We ran HSE06 hybrid DFT on TiSnSSe3 (space group Pm) (remark: doubtful: it includes the strain energy of another functional's geometry) and found that its E_form is -0.79 eV per atom.
When GaNa4Cl5 (space group C2/m) (+2% (001) biaxial strain, out-of-plane dimension fixed) is calculated with HSE06 hybrid DFT, the theoretical lowest direct bandgap is 4.944 eV, the strain energy Es is 2.504 meV per atom and the mean in-plane stress (negative in compression) is 1.045 GPa.
When dolomite CaMgC2O6 (space group R-3) (+1.6% uniaxial strain along [11-20]) is calculated with rev-vdW-DF2, the volume per atom is 11.0 Å^3/atom. Experimentally, unstrained CaMgC2O6 (R-3) has a volume of 10.67 Å³/atom (297 K, diffraction).
We ran r2SCAN+SOC on TiW3C2Ge2 (space group P3m1) and found that its E_form is -0.13 eV per atom.